Simulation summary

formula, space group, system, method, remark, result, lab value
CGeSn2, "P-4m2, no. 115", at 6 GPa, DFT (LDA), -, V/N 20.2 Å^3/atom, -
trigonal tellurium, "P3_121, no. 152", -, DFT-r2SCAN, -, V/N 35.7 Å^3/atom, volume 33.77 Å³/atom (diffraction)
CaO6PbTi2, "P4/mmm, no. 123", -, DFT-PBE, doubtful, average electron effective mass 0.64 m_0, -
AlNi4Ti3, "Im-3m, no. 229", -, MACE-MPA-0 (machine-learned potential), -, minimum optical phonon frequency ω_min at the Γ point (imaginary modes negative) -65.27 cm^-1, -
ordered PbS0.5Se0.5, "R-3m, no. 166", -, DFT-PBEsol, -, V/N 26.9 Å^3/atom, -
NbO6Pb2Ti, "P4/mmm, no. 123", -1.5% [110] uniaxial strain, DFT-PBEsol, -, mean ε_trans 0.549 %, -
CuAu-ordered Ga0.5Al0.5N, -, -, PET-OMat-S (machine-learned potential), -, bulk modulus B 180 GPa, -
bismuth tantalate, "I4_1/a, no. 88", -, PW91, -, ΔE_f -2.34 eV atom⁻¹, -
ordered LiTa0.5Nb0.5O3, "C2, no. 5", +0.5% [001] uniaxial strain, DFT-PBE, -, calculated E_g^dir 3.849 eV, -
Ca2Ge2MgPb, "P-4m2, no. 115", ordered P-4m2 structure with 100% unlike-atom pairs, DFT-PBE, -, calculated energy band gap 0.00 eV, -
N7NbTi4Zr2, "R-3m, no. 166", at 6 GPa, DFT-PBE, -, DOS within ~0.4 eV of E_F 0.399 states/eV per atom, -
marcasite-type nickel diantimonide, -, -, revPBE, -, calculated energy band gap 0.00 eV, -
rock-salt niobium monocarbide, "Fm-3m, no. 225", -, DFT-PBEsol, -, DOS within ~0.2 eV of E_F 0.358 states/eV per atom; Fermi-surface average of v_F 8.208 10⁵ m/s, -
O6Si2Ti, "C222, no. 21", -, GW (G0W0 from PBE), -, calculated energy band gap 7.07 eV, -
AuIn5Se8, "F-43m, no. 216", -, PET-OMAD-S (machine-learned potential), without LO-TO splitting, top zone-centre optical mode 222 cm^-1, -
CoHfNiSi2, "P4_2/mmc, no. 131", -, DFT-PBEsol, -, DOS within ~0.4 eV of E_F 0.647 states/eV per atom; near-E_F spin polarization 1.00 %; max. atomic spin moment m_s 0.244 μB; relative energy E_rel (reference: P4/nmm ordering) 20.84 meV/atom, -
SrNi2As2, P4/nmm, on the lattice of SrPt2As2, BLYP, -, DOS within ~0.2 eV of E_F 0.737 states/eV per atom, -
tungsten trisulfide, "Pm-3m, no. 221", -, vdW-DF-C09, doubtful: it includes the strain energy of another functional's geometry, ΔE_f -0.23 eV atom⁻¹, -
ordered Sn0.5Si0.5O2, "P2, no. 3", -, rigid-ion Morse (force field), -, V/N 14.8 Å^3/atom, -
Al2EuSi2, "P-3m1, no. 164", -, DFT-PBE, -, ρ 4.083 g/cm³; mean distance to the closest neighbouring atom 2.627 angstrom; length of lattice vector a 4.192 angstrom; c lattice constant 7.003 angstrom; average distance from the Eu site to its 6 nearest neighbors 3.049 angstrom, "a = 4.178, c = 7.249 Å (single crystal, 298 K, single-crystal X-ray diffraction)"
ordered CdSn0.5Ge0.5O3, "R3, no. 146", -, revPBE, doubtful: it includes the strain energy of another functional's geometry, ΔE_f -1.19 eV atom⁻¹, -
TiSi, Fm-3m, -, PET-OMat-S (machine-learned potential), -, V/N 16.5 Å^3/atom, -
Se4TaZr, -, "sheet, under an in-plane biaxial strain of +0.8%", DFT-PBE, -, mean distance to the closest neighbouring atom 2.637 angstrom; distance between the outermost atomic planes 3.259 angstrom; shortest center-to-vertex distance in the Ta coordination polyhedron 2.620 angstrom; longest Ta bond length in the first coordination shell 2.633 angstrom, -
F5Na2NiRb, "P4/mbm, no. 127", -, PBE+U, -, net spin moment 0.22 μB/atom, -